Crystal  Space group  Method  Volume [Å³/atom]  observed
Bi1 Ca1 Rb1  P4/nmm  GGA-PBE  43.8  -
Cd13 Sb10  P-1  r2SCAN+rVV10  28.0  -
Au1 Cu1 O2  C2/m  GGA-PBE  13.9  -
Be1 Cu2 O3  I-4m2  r²SCAN  9.3  -
Cd2 Pd3 Zr1  P-3m1  r²SCAN  17.4  -
Fe2 Sc1 Si2  Pbcm  r²SCAN  13.2  volume = 13.44 Å³/atom (diffraction)
C1 Ni1 Se1 Ta2  R-3m  r2SCAN+rVV10  15.0  -
Ag1 Te2 Y1  P-3m1  r2SCAN+rVV10  28.4  -